According to PBEsol, Au in Fm-3m has a V/N of 17.0 Å³/atom. In experiments on Au (Fm-3m), the volume is 16.88 Å³/atom (293 K, diffraction).
At the PET-OMat-S+D3(BJ) (machine-learned potential) level, IrSbTe in Pca21 (remark: without LO-TO splitting) shows a highest-frequency Γ mode without LO–TO splitting of 213 cm^-1.
At the PBE level, tetragonal AlGaP2 in P4/mmm shows an average DOS within approximately ±0.2 eV of the Fermi level of 0.486 states/eV per atom and a Fermi-surface average of vF of 5.905 10⁵ m/s.
At the PBEsol level, rhombohedral Zr6NbN7 in R-3m (-0.5% biaxial strain in the (0001) plane) shows a lattice strain Δd/d0 of the (0001) planes of 0.457 %.
According to GFN1-xTB (tight binding), tetragonal In2PAs in P-4m2 (+0.8% biaxial strain in the (110) plane) has a strain energy Es of 0.627 meV per atom and an average in-plane stress (tensile positive) of 0.467 GPa.
According to PET-MAD-S 1.6 (machine-learned potential), Mg3GaAs in Pm-3m has a V/N of 24.8 Å³/atom.
According to r2SCAN+D3(BJ), trigonal Se in P3121 (+0.5% uniaxial strain along [0001]) (remark: doubtful: it relaxed to a cell whose proportions differ from the given one's by over 8%) has a V/N of 27.1 Å³/atom. In experiments on unstrained Se (P3121), the volume is 27.26 Å³/atom (diffraction).
At the LDA level, hexagonal Mo2VSnS8 in P-6m2 shows an average DOS within approximately ±0.4 eV of the Fermi level of 0.267 states/eV per atom, a spin polarization near EF of -9.45 % and a max. atomic spin moment ms of 0.437 Bohr magnetons.
According to PBE, rhombohedral TaNbC2 in R-3m has an average DOS within approximately ±0.2 eV of the Fermi level of 0.350 states/eV per atom and a Fermi-surface average of vF of 7.311 10⁵ m/s.
According to GW (G0W0@PBE), cubic CaZrO3 in Pm-3m has a theoretical minimum direct band gap of 5.337 eV.
According to GW (G0W0@LDA), orthorhombic GeSiO4 in Cmmm (+3% uniaxial strain along [010], other dimensions held) has a theoretical minimum direct band gap of 5.029 eV.
At the PBEsol level, monoclinic SnPb3Se2Te2 in C2/m shows a V/N of 30.1 Å³/atom.
According to LDA, Sr2VPtO6 in P4/mmm (remark: doubtful) has an average DOS within approximately ±0.2 eV of the Fermi level of 0.179 states/eV per atom and a max. atomic spin moment ms of 0.001 Bohr magnetons.
At the WC level, TaW in P2/m shows an average DOS within approximately ±0.2 eV of the Fermi level of 0.746 states/eV per atom.
At the PBE level, orthorhombic Ge5C3 in Pmm2 shows an E_form of 0.52 eV per atom.
At the r2SCAN level, CrSi2 in P6422 (+2.4% uniaxial strain along [0001]) shows an average electron effective mass of 0.89 m₀. Measurements on unstrained CrSi2 (C40, P6222) find an electron mass of 12 m_e (density-of-states).
According to HSE06@PBE, Ruddlesden-Popper Sr2SnO4 in I4/mmm (-1% biaxial strain in the (001) plane) has a theoretical minimum direct band gap of 4.966 eV. As measured, unstrained Sr2SnO4 (Cmce) has an optical gap of 4.6 eV (roughly, at an unstated temperature, by optical absorption).
At the PBE level, rock-salt RbF in Fm-3m shows an average electron effective mass of 0.48 m₀.
At the PBEsol level, monoclinic PtPd2NiSi4 in Pm (+2.25% shear strain between [001] and [010]) shows an average DOS within approximately ±0.4 eV of the Fermi level of 0.283 states/eV per atom, a strain energy Es of 2.102 meV per atom and a shear stress of 2.154 GPa.
According to PBEsol, orthorhombic SnSi5 in Imm2 has a mass per unit volume of 3.245 g cm⁻³, a mean nearest-neighbour distance of 2.385 angstrom, a cell parameter a of 3.963 angstrom, a b of 11.89 angstrom, a cell parameter along the c axis of 5.628 angstrom and an average distance from the Sn site to its 4 nearest neighbors of 2.569 angstrom.
At the r2SCAN level, monoclinic Mg4TiSnO8 in P2/m (remark: doubtful) shows an average electron effective mass of 2.33 m₀.
According to PBEsol+D3, tetragonal AgCu2Sn in P4/mmm has an average DOS within approximately ±0.2 eV of the Fermi level of 0.306 states/eV per atom and a Fermi-surface average of vF of 10.80 10⁵ m/s.
At the GW (G0W0@PBE) level, wurtzite GaP (+2% biaxial strain in the (0001) plane) shows a theoretical bandgap energy of 1.52 eV. Experimentally, GaP (P63mc) has a band gap of 2.19 eV (nanostructure, film, 10 K, photoluminescence excitation).
According to r2SCAN, orthorhombic TiVGe2Si2 in F222 (+1.6% uniaxial strain along [100]) has an average DOS within approximately ±0.2 eV of the Fermi level of 0.350 states/eV per atom.
At the r2SCAN level, monoclinic ZrTiV2N4 in P2/m (-1.2% biaxial strain in the (001) plane) (remark: doubtful) shows a distance from zirconium to the furthest atom in its first coordination sphere of 2.191 angstrom and a lattice strain Δd/d0 of the (001) planes of 0.969 %.
According to PBE, hcp Co in P63/mmc (+2% biaxial strain in the (0001) plane, other dimensions held) (remark: doubtful) has a Fermi-surface average of vF of 3.385 10⁵ m/s.
At the HSE06+D3(BJ) level, 2H delafossite CuGaO2 (-1.5% biaxial strain in the (0001) plane, other dimensions held) shows a theoretical bandgap energy of 2.35 eV. Measurements on unstrained CuGaO2 (delafossite) find an optical gap of 3.6 eV (direct absorption edge).
At the LDA level, orthorhombic Mg3PAs in Pmm2 shows a theoretical bandgap energy of 1.09 eV.
According to vdW-DF-C09, L10 PtPd (-1.5% biaxial strain in the (001) plane, other dimensions held) has an average DOS within approximately ±0.2 eV of the Fermi level of 1.736 states/eV per atom, a strain energy Es of 11.35 meV per atom and an average in-plane stress (tensile positive) of -8.745 GPa.
At the PET-OMat-S (machine-learned potential) level, rhombohedral Ga2Al2AsSb3 in R3m shows a compression modulus of 50 GPa.
At the PBEsol level, monoclinic Ga4AlPAs4 in Cm (+1.5% biaxial strain in the (001) plane) shows a reciprocal of the direction-averaged inverse hole effective mass of 0.117 m₀, a strain energy Es of 4.144 meV per atom and an average in-plane stress (tensile positive) of 1.962 GPa.
At the SevenNet-0 (machine-learned potential) level, trigonal CoCuSbP in P3m1 shows a lowest zone-centre optic mode frequency (negative when imaginary) of 48.53 cm^-1.